Calculated properties

1. alpha-Al2O3 (R-3c): HSE06 hybrid DFT formation energy -3.15 eV/atom [experimental value: formation enthalpy -1675.7 kJ/mol (rhombohedral, 298 K)]
2. BaSrInSbO6 (F-43m): r2SCAN meta-GGA formation energy -2.39 eV/atom
3. iron(II) titanate (Cc, No. 9): r2SCAN+U formation energy -2.57 eV/atom [experimental value: FeTiO3 (R-3): formation enthalpy -1246.4 kJ/mol (298 K)]
4. CdSiAsP (Cc, No. 9): HSE06 hybrid DFT formation energy -0.23 eV/atom
5. ScRhSi₂ (Pnma, No. 62): r2SCAN+rVV10 formation energy -0.96 eV/atom
6. NaMgBO3 (C2/c): r2SCAN meta-GGA formation energy -2.63 eV/atom
7. LiCuIn4 (I422): r2SCAN meta-GGA formation energy -0.09 eV/atom
8. Zr₃CoGa₃ (C2/m, No. 12): r2SCAN meta-GGA formation energy -0.60 eV/atom
9. CaLa₂Se₄ (I4̄2d, No. 122): r2SCAN+rVV10 formation energy -2.34 eV/atom
10. Mg16Zn8TeSe15S8 (P1): r2SCANh formation energy -1.32 eV/atom
11. Bi₇GaV₂₄O₇₂ (C2, No. 5), non-spin-polarized: r2SCAN meta-GGA formation energy -2.27 eV/atom
12. SmBiO₄ (C2/c, No. 15): r2SCAN+rVV10 formation energy -2.23 eV/atom
13. NbNiB (Cmcm, No. 63): r2SCAN meta-GGA formation energy -0.60 eV/atom
14. InV₂O₆ (C2/m, No. 12): HSE06 hybrid DFT formation energy -2.23 eV/atom
15. LiAg₂₃S₈F₈ (P1, No. 1): r2SCAN meta-GGA formation energy -0.63 eV/atom
16. AlB2 (P6/mmm): r2SCAN+rVV10 formation energy -0.05 eV/atom [experimental value: formation enthalpy -16 kcal/mol, or -0.231 eV/atom (298 K)]
17. Mg₂Ag₅Al (P4/mmm, No. 123): r2SCAN meta-GGA formation energy -0.14 eV/atom
18. Hf₂SnO₆ (C2/m, No. 12): r2SCAN+U formation energy -3.17 eV/atom
19. rhodium (Fm3̄m, No. 225), non-spin-polarized: r2SCAN+rVV10 formation energy 0.00 eV/atom
20. NiAs-type titanium monosulfide: DFT (PBEsol) formation energy -1.59 eV/atom [experimental value: formation enthalpy -269.8 kJ/mol (thermochemical tables of Kubaschewski et al.)]
21. Nb₃SbTe₃ (P2₁/m, No. 11): r2SCAN+rVV10 formation energy -0.43 eV/atom
22. wurtzite-derived beryllium silicon nitride: r2SCAN+rVV10 formation energy -1.45 eV/atom
23. CsTbMgTe3 (Cmcm): HSE06 hybrid DFT formation energy -1.44 eV/atom
24. Ag₁₆Hg₇PdGe₈S₃₂ (P1, No. 1): r2SCANh formation energy -0.32 eV/atom